DFT-PBEsol predicts that the (0 1 0) surface plane of Br1 Te2 Th1 Tl1 (P2_1/m, monoclinic) (6.7 Å film) has an ionization potential of 5.25 eV.
r2SCAN-L predicts that the point defect Ag_Ru in Cr1 Ir6 Ru1 (P4/mmm, tetragonal) (1 in 4) (remark: doubtful) has a total spin moment per cell of 5.562 μ_B.
DFT-r2SCAN gives the point defect Ga_Ca in scheelite-type CaMoO4 (1 in 4) (remark: doubtful: it includes the strain energy of another functional's geometry) an energy of substitution of 6.27 eV.
DFT-r2SCAN predicts that Fe1 Ni1 (R3m, rhombohedral) has a density of states within about 0.4 eV of the Fermi energy of 0.859 states/eV per atom, a spin polarisation in the vicinity of the Fermi level of -68.29 % and a highest spin moment of any atom of 2.925 μ_B. Experiment gives Fe1 Ni1 (alloy, Fm-3m) an ordered moment of 2.6 μB (for Fe, neutron diffuse scattering).
DFT-HSE06 predicts that the (11-20) surface plane of ordered Cd0.25Hg0.5Zn0.25S (P3m1, trigonal) (8.1 Å film) has an electron affinity of 4.19 eV.
SOGGA predicts that Co1 Ga5 La1 Ni1 (Imm2, orthorhombic) has a ΔH_f of -0.55 eV/atom.
DFT-PBEsol gives the point defect V_Sr (q = 0) (site 2 of 2) in Fe1 O8 Sb1 Sr4 (Cmmm, orthorhombic) (28-atom cell) (remark: not the ground state; doubtful: the moment doesn't fit the electron count, so bands are partly filled on this k-mesh) a total spin moment per cell of 7.778 μ_B and a highest spin moment of any atom of 2.932 μ_B.
HSEsol predicts that the (10-10) surface of SrLa2Cu6 (P6/mmm) (19.1 Å film) has a density of states within about 0.2 eV of the Fermi energy of 0.603 states/eV per atom.
optB86b-vdW predicts that the point defect Lu_Ra in O6 Pt1 Ra2 Sr1 (Fm-3m, cubic) (1 in 8) has a density of states within about 0.4 eV of the Fermi energy of 0.623 states/eV per atom.
PBEsol+U predicts that the point defect Vac_O (q = 0) in O6 U1 V2 (P-31m, trigonal) (27-atom cell) has a total spin moment per cell of 14 μ_B and a highest spin moment of any atom of 1.541 μ_B.
HSE06+D3 predicts that a sheet of O6 S2 Sr1 (R3, rhombohedral) (4 layers) has an electron affinity of 1.90 eV.
r2SCAN+D3(BJ)-ATM+SOC gives the (1 0 0) surface plane of Bi2 La3 Te1 (Immm, orthorhombic) (9.2 Å film) (remark: doubtful: it includes the strain energy of another functional's geometry) a surface energy per unit area of 1.01 J/m².
DFT (LDA) gives the (1 1 0) surface plane of Al1 Ru2 Si1 (P4/mmm, tetragonal) (4.1 Å film) an E_vac − E_F of 5.11 eV.
r2SCAN+D3(BJ)+SOC gives the point defect Au_Zn (site 1 of 2) in monoclinic ZnAs2 (1 in 16) (remark: doubtful: it includes the strain energy of another functional's geometry) an energy of substitution of 1.12 eV.
r2SCAN+rVV10 gives Cr substituting for Cu in chalcostibite CuSbS2 (Pnma) (1 in 8) (remark: doubtful: it includes the strain energy of another functional's geometry) an energy of substitution of 0.22 eV.
DFT-PBEsol gives the point defect V_Cd (q = 0) (next to 1 Se and 3 Te) in ordered Cd0.6Hg0.4Se0.2Te0.8 (R3m, rhombohedral) (40-atom cell, from the pure elements) a defect formation energy of 2.23 eV.